Hg₂Al₂S₅ (space group C2) | r2SCAN meta-GGA | heat of formation: -0.81 eV atom⁻¹
(021)-oriented Ba₄V₂O₈Te surface (space group Cc) | r2SCAN meta-GGA | surface formation energy: 0.51 J/m^2
W₅Si₃ (space group P4/nmm) | r2SCAN meta-GGA | heat of formation: -0.17 eV atom⁻¹ [expt.: W5Si3 (tetragonal, I4/mcm): formation enthalpy = -134.4 kJ/mol]
Na₃TaO₄ (space group Pnma) | r²SCAN+rVV10 | total magnetic moment per atom: 0.00 Bohr magnetons per atom
Ba₂HgO₃ (space group Immm) | r2SCAN meta-GGA | total magnetic moment per atom: 0.00 Bohr magnetons per atom
Mg15AlGe16CSb31 (space group P1) | HSEsol | mass per unit volume: 4.68 g/cm^3
TlMg₄Te₃₀O₆₅ (space group P1) | HSE06 hybrid DFT | calculated energy band gap: 2.42 eV
(111)-oriented Fe₂Cr₄O₁₅ surface (space group C2) | r²SCAN+U+rVV10 | surface formation energy: 0.44 J/m^2
AgCu2TaTe4 (space group P-42m) | HSE06 hybrid DFT | calculated lowest direct bandgap: 2.28 eV
(001)-oriented Sr₂MgO₂Cl₂ surface (space group I4/mmm) | r²SCAN+rVV10 | ionization energy: 5.61 eV
(111)-oriented ordered Ba₁.₅Sr₀.₅CaMoO₆ surface (space group P4̄m2) | r2SCAN meta-GGA | surface formation energy: 1.02 J/m^2
LiAlTa2Nb2O12 (space group C2/m) | HSE06 hybrid DFT | calculated energy band gap: 4.16 eV
(010)-oriented TaOsIr surface (space group Pnma) | r2SCAN meta-GGA | WF: 4.99 eV
AlP (space group Pbca) | HSE06 hybrid DFT | calculated energy band gap: 2.74 eV [expt.: AlP (zincblende, F-43m): band gap = 2.45 eV (298 K, indirect)]
ZrZn₂Al (space group P4/mmm) | GGA-PBEsol | mass per unit volume: 6.38 g/cm^3 | total DOS at the Fermi energy: 0.33 per eV per atom
Si₃₉C₄₁ (space group P4̄) | HSE06 hybrid DFT | volume per atom: 10.2 A^3/atom
ZnGaSnAs₃ (space group Imm2) | r²SCAN+rVV10 | modulus of rigidity: 38 GPa | Young's modulus of elasticity: 95 GPa
Ba2LuGaSe5 (space group Cmc21) | r2SCAN meta-GGA | heat of formation: -1.90 eV atom⁻¹
ZrTa₂O₇ (space group C2/c) | r2SCAN meta-GGA | volume per atom: 12.3 A^3/atom
cubic BAs | the study of doping limits (r²SCAN, against HSE06's band edges) | p-type doping limit relative to the valence band maximum: -0.98 eV | n-type dopability limit below the conduction-band minimum (CBM): -0.20 eV
La10Cu7O22 (space group Cmmm) | r²SCAN+U+rVV10 | modulus of rigidity: 64 GPa | Young's modulus of elasticity: 168 GPa
(110)-oriented Gd₃TiO₅N surface (space group Cmc2₁) | r2SCAN meta-GGA | ionization energy: 4.77 eV
CaCrO₄ (space group I4₁/amd) | r²SCAN+rVV10 | bulk modulus B: 85 GPa [expt.: bulk modulus = 103.7 GPa]
In4Al2S9 (space group P21) | HSE06 hybrid DFT | calculated lowest direct bandgap: 3.19 eV
CuBi (space group Pmma) | r²SCAN+rVV10 | volume per atom: 21.6 A^3/atom
Ni2Al2Si (space group P-3m1), (11-20) surface | r2SCAN meta-GGA (remark: on (11−20), nearest to Ni) | r2SCAN activation energy for H₂ dissociation from the gas phase: 0.17 eV
LiHg₂GaTe₄ (space group I4̄) | HSE06 hybrid DFT | calculated lowest direct bandgap: 1.27 eV | bandgap calculated with spin–orbit coupling (SOC): 0.97 eV
Cs3YI6 (space group P21/c) | an estimate of Ce³⁺'s light (r²SCAN+U ΔSCF and a learned potential's force constants) | estimated Ce³⁺ Stokes shift: 0.10 eV | estimated FWHM of each of the two Ce³⁺ emission bands at 300 K: 119 meV
(0001)-oriented Sr₂Ni₃ surface (space group R3̄m) | r2SCAN meta-GGA | surface formation energy: 0.37 J/m^2
Sr₄Ag₃As₄ (space group P6₃/mmc) | r2SCAN meta-GGA | volume per atom: 26.4 A^3/atom
NaCa₃SbO₆ (space group R3̄c) | r2SCAN meta-GGA | bulk modulus B: 101 GPa
ordered Ti₃Sn₂W₁.₅Mo₀.₅O₁₆ (space group P1) | r²SCAN+rVV10 | modulus of rigidity: 79 GPa | Young's modulus of elasticity: 202 GPa